Calculations on a LiBaBi(11-20) slab (P-6m2, #187) (12.1 Å slab) with DFT-PBEsol yield an ionisation energy of 2.99 eV.
Calculations on a TiVW₂N₂(100) slab (Imm2, #44) (4.2 Å slab) with r2SCAN+rVV10 (remark: doubtful: it includes the strain energy of another functional's geometry) yield a surface formation energy of 2.28 J m⁻².
Calculations on white tin (Sn) with DFT-PBE yield a density of states N(E) averaged over approximately E_F ± 0.2 eV of 0.499 states/eV per atom and a mean Fermi velocity ⟨v_F⟩ of 12.38 10⁵ m/s.
Calculations on monoclinic Cu₂GeS₃ (Cc, #9) with DFT-PBE (remark: doubtful: the gap is so narrow that the bands may be crossed or inverted) yield a computed smallest direct gap of 0.126 eV. As measured, it has a band gap of 1.65 eV (powder, 295 K, quantum-efficiency edge).